Computed values

PET-OMAD-S (machine-learned potential) run on HgLi₄Rh₂Si (#160) finished: elastic stiffness constant C44 = 18.52 GPa
GLLB-SC run on Ge₂SeTe, atomically thin sheet, biaxial strain ε∥ = +3% finished: electron band mass = 0.25 m0
PET-OMat-S (machine-learned potential) run on Co3PtSi4 (R3), +2.25% shear strain between [11-20] and [0001] finished: strain energy Es = 1.305 meV per atom, shearing stress (τ) = 1.582 GPa
DFT-LDA run on FeMnPt₆ (#123) finished: magnetic moment per atom = 1.05 μ_B/atom
DFT (PBE) run on CoCu (P-6m2) finished: D_calc = 8.905 g/cc, mean nearest-neighbour distance = 2.467 Å, lattice parameter a = 2.516 Å, unit-cell edge length c = 16.67 Å
PET-OMat-S (machine-learned potential) run on tin carbide (#186) finished: E_form = 0.74 eV atom⁻¹
PET-OMat-S (machine-learned potential) run on silicon carbide (#194) finished: volume = 8.5 Å³ per atom [observed: SiC (R3m): volume 10.36 Å³/atom (diffraction)]
DFT-LDA run on Sb₂Se₂Te, atomically thin sheet (remark: doubtful) finished: valence band maximum below the vacuum level = 5.21 eV